Within r²SCAN+rVV10, C₁₄H₇ClN₄O₅ (P1̄, #2) is found to have a field gradient Vzz (Cl) of 37.1 ×10²¹ V/m², a field gradient's asymmetry (Cl) of 0.20, a quadrupole coupling size (Cl) of 73.2 MHz and a highest NQR line (Cl) of 36.8 MHz.
α-Na₂Si₂O₅ was studied in r2SCAN meta-GGA, where its field gradient Vzz (Na) equals -0.77 ×10²¹ V/m², its field gradient's asymmetry (Na) equals 0.78, its quadrupole coupling size (Na) equals 1.94 MHz, its highest NQR line (Na) equals 1.06 MHz, its field gradient Vzz (Si) equals -3.57 ×10²¹ V/m² and its field gradient's asymmetry (Si) equals 0.25.
Na₃GaS₃ (P2₁/c, #14) was studied in r2SCAN meta-GGA, where its field gradient Vzz (Ga) equals 5.15 ×10²¹ V/m², its field gradient's asymmetry (Ga) equals 0.62, its quadrupole coupling size (Ga) equals 21.3 MHz and its highest NQR line (Ga) equals 11.3 MHz.
Within r²SCAN+rVV10, Ba(H2Se)(SeH)2 (Pmc21) is found to have a field gradient Vzz (Ba) of -6.33 ×10²¹ V/m², a field gradient's asymmetry (Ba) of 0.75, a quadrupole coupling size (Ba) of 36.1 MHz and a highest NQR line (Ba) of 19.7 MHz.
FrHgF₄ (C2/c, #15) was studied in r2SCAN meta-GGA, where its field gradient Vzz (Fr) equals -6.02 ×10²¹ V/m² and its field gradient's asymmetry (Fr) equals 0.01.
HgNiGe₂O₆ (C2/c, #15) was studied in r²SCAN+U, where its field gradient Vzz (Ni) equals -4.76 ×10²¹ V/m², its field gradient's asymmetry (Ni) equals 0.12, its quadrupole coupling size (Ni) equals 18.7 MHz, its highest NQR line (Ni) equals 9.35 MHz, its field gradient Vzz (Ge) equals -8.14 ×10²¹ V/m² and its field gradient's asymmetry (Ge) equals 0.29.
Within r²SCAN+rVV10, BaLuCuTe₂Se (Cmcm, #63) is found to have a field gradient Vzz (Te) of 9.49 ×10²¹ V/m², a field gradient's asymmetry (Te) of 0.03, a field gradient Vzz (Se) of 8.72 ×10²¹ V/m² and a field gradient's asymmetry (Se) of 0.43.
Within r²SCAN+rVV10, KAgAl₂Br₈ (P3̄, #147) is found to have a field gradient Vzz (Al) of -0.071 ×10²¹ V/m², a field gradient's asymmetry (Al) of 0.00, a quadrupole coupling size (Al) of 0.253 MHz and a highest NQR line (Al) of 0.076 MHz.
Within r²SCAN+rVV10, CaY₂O₂ (I4/mmm, #139) is found to have a field gradient Vzz (Ca) of -2.47 ×10²¹ V/m², a field gradient's asymmetry (Ca) of 0.00, a quadrupole coupling size (Ca) of 2.43 MHz, a highest NQR line (Ca) of 0.521 MHz, a field gradient Vzz (Y) of 2.36 ×10²¹ V/m² and a field gradient's asymmetry (Y) of 0.00.
Within r2SCAN meta-GGA, Gd₂Al (Pnma, #62) is found to have a field gradient Vzz (Al) of 0.45 ×10²¹ V/m², a field gradient's asymmetry (Al) of 0.64, a quadrupole coupling size (Al) of 1.58 MHz and a highest NQR line (Al) of 0.444 MHz.
Within r2SCAN meta-GGA, Hf₆IrN (P1̄, #2) is found to have a field gradient Vzz (N) of 1.54 ×10²¹ V/m², a field gradient's asymmetry (N) of 1, a quadrupole coupling size (N) of 0.759 MHz and a highest NQR line (N) of 0.759 MHz.
Sc4Co2In5 (P2/m) was studied in r2SCAN meta-GGA, where its field gradient Vzz (Co) equals -3.45 ×10²¹ V/m², its field gradient's asymmetry (Co) equals 0.41, its quadrupole coupling size (Co) equals 35.0 MHz and its highest NQR line (Co) equals 7.38 MHz.
FeRuO4 (P21/c) was studied in r²SCAN+U, where its field gradient Vzz (Fe) equals 2.72 ×10²¹ V/m², its field gradient's asymmetry (Fe) equals 0.93, its field gradient Vzz (Ru) equals -5.68 ×10²¹ V/m², its field gradient's asymmetry (Ru) equals 0.58, its quadrupole coupling size (Ru) equals 63.2 MHz and its highest NQR line (Ru) equals 17.9 MHz.
Within r2SCAN meta-GGA, Y₂Ru₃Pd (R3̄m, #166) is found to have a field gradient Vzz (Y) of -1.44 ×10²¹ V/m², a field gradient's asymmetry (Y) of 0.00, a field gradient Vzz (Ru) of 3.93 ×10²¹ V/m², a field gradient's asymmetry (Ru) of 0.37, a quadrupole coupling size (Ru) of 43.7 MHz and a highest NQR line (Ru) of 12.8 MHz.
RuPd₈ (I4/mmm, #139) was studied in r2SCAN meta-GGA, where its field gradient Vzz (Ru) equals -0.40 ×10²¹ V/m², its field gradient's asymmetry (Ru) equals 0.00, its quadrupole coupling size (Ru) equals 4.41 MHz and its highest NQR line (Ru) equals 1.32 MHz.
Within r2SCAN meta-GGA, Ni2AuAl (P4/mmm) is found to have a field gradient Vzz (Ni) of -0.73 ×10²¹ V/m², a field gradient's asymmetry (Ni) of 0.00, a quadrupole coupling size (Ni) of 2.85 MHz, a highest NQR line (Ni) of 1.42 MHz, a field gradient Vzz (Al) of 0.59 ×10²¹ V/m² and a field gradient's asymmetry (Al) of 0.00.
Within r2SCAN meta-GGA, Rb₂PbZnO₄ (I4̄, #82) is found to have a field gradient Vzz (O) of 12.0 ×10²¹ V/m², a field gradient's asymmetry (O) of 0.24, a quadrupole coupling size (O) of 7.41 MHz and a highest NQR line (O) of 2.20 MHz.
CaMgCdCl₆ (P3̄1c, #163) was studied in r²SCAN+rVV10, where its field gradient Vzz (Ca) equals -0.046 ×10²¹ V/m², its field gradient's asymmetry (Ca) equals 0.00, its quadrupole coupling size (Ca) equals 0.045 MHz, its highest NQR line (Ca) equals 0.010 MHz, its field gradient Vzz (Mg) equals -0.013 ×10²¹ V/m² and its field gradient's asymmetry (Mg) equals 0.00.
SnB2O3F2 (P31m) was studied in r2SCAN meta-GGA, where its field gradient Vzz (Sn) equals -17.4 ×10²¹ V/m², its field gradient's asymmetry (Sn) equals 0.00, its field gradient Vzz (B) equals 0.33 ×10²¹ V/m², its field gradient's asymmetry (B) equals 0.00, its quadrupole coupling size (B) equals 0.327 MHz and its highest NQR line (B) equals 0.163 MHz.
Within r²SCAN+U+rVV10, Rb₃TlMn₂Br₉ (P3̄m1, #164) is found to have a field gradient Vzz (Tl) of -1.96 ×10²¹ V/m², a field gradient's asymmetry (Tl) of 0.00, a field gradient Vzz (Mn) of 0.08 ×10²¹ V/m², a field gradient's asymmetry (Mn) of 0.00, a quadrupole coupling size (Mn) of 0.655 MHz and a highest NQR line (Mn) of 0.196 MHz.
RaSi₇P₁₀ (P1, #1) was studied in r2SCAN meta-GGA, where its field gradient Vzz (Ra) equals -10.3 ×10²¹ V/m² and its field gradient's asymmetry (Ra) equals 0.76.
Within r2SCAN meta-GGA, calcite-type SrCO3 (R-3c) is found to have a field gradient Vzz (Sr) of -3.79 ×10²¹ V/m², a field gradient's asymmetry (Sr) of 0.00, a quadrupole coupling size (Sr) of 28.0 MHz, a highest NQR line (Sr) of 4.66 MHz, a field gradient Vzz (C) of 3.13 ×10²¹ V/m² and a field gradient's asymmetry (C) of 0.00. In the lab, SrCO3 (Pnma) shows a field gradient asymmetry of 0.16 (for Sr, by nuclear magnetic resonance, on a powder) and a quadrupole coupling of 8.4 MHz (for Sr, for ⁸⁷Sr, by nuclear magnetic resonance, on a powder).
Nb2PtSe4S2 (C2/m) was studied in r²SCAN+rVV10, where its field gradient Vzz (Nb) equals 4.14 ×10²¹ V/m², its field gradient's asymmetry (Nb) equals 0.65, its quadrupole coupling size (Nb) equals 32.1 MHz, its highest NQR line (Nb) equals 5.16 MHz, its field gradient Vzz (S) equals -1.15 ×10²¹ V/m² and its field gradient's asymmetry (S) equals 0.95.
Within r2SCAN meta-GGA, NiSiAsP₂ (Cm, #8) is found to have a field gradient Vzz (Ni) of 2.71 ×10²¹ V/m², a field gradient's asymmetry (Ni) of 0.55, a quadrupole coupling size (Ni) of 10.6 MHz, a highest NQR line (Ni) of 5.58 MHz, a field gradient Vzz (Si) of -3.65 ×10²¹ V/m² and a field gradient's asymmetry (Si) of 0.07.